Simulation summary

| Formula | Space group | System | measured | Theory | Volume [Å³/atom] |
|---|---|---|---|---|---|
| rutile niobium dioxide | P4_2/mnm | - | NbO2 (I41/a): volume = 11.72 Å³/atom (diffraction) | SevenNet-0 (machine-learned potential) | 12.2 |
| ordered AlSe0.75S0.25 | P3m1 | - | - | PBEsol+D3 | 23.3 |
| Ca2Sb | I4/mmm | - | Ca2Sb (I4mm): volume = 30.04 Å³/atom (diffraction) | DFT (PBEsol) | 30.5 |
| AgAl | R-3m | under uniaxial strain of +0.8% in the [0001] direction | - | SevenNet-0 (machine-learned potential) | 17.0 |
| H2SeO4 | P2_12_12_1 | - | volume = 11.54 Å³/atom (diffraction) | SevenNet-l3i5+D3(BJ) (machine-learned potential) | 11.4 |
| ordered SrHf0.5Ti0.5O3 | P4/mmm | -1% equibiaxial strain in (100) | - | DFT (PBEsol) | 12.6 |
| Ag4CuNiSn2 | Pm | +0.8% biaxial strain in the (100) plane | - | DFT (PBE) | 17.7 |
| ZrGeSiO6 | P2 | - | - | r2SCAN meta-GGA | 18.2 |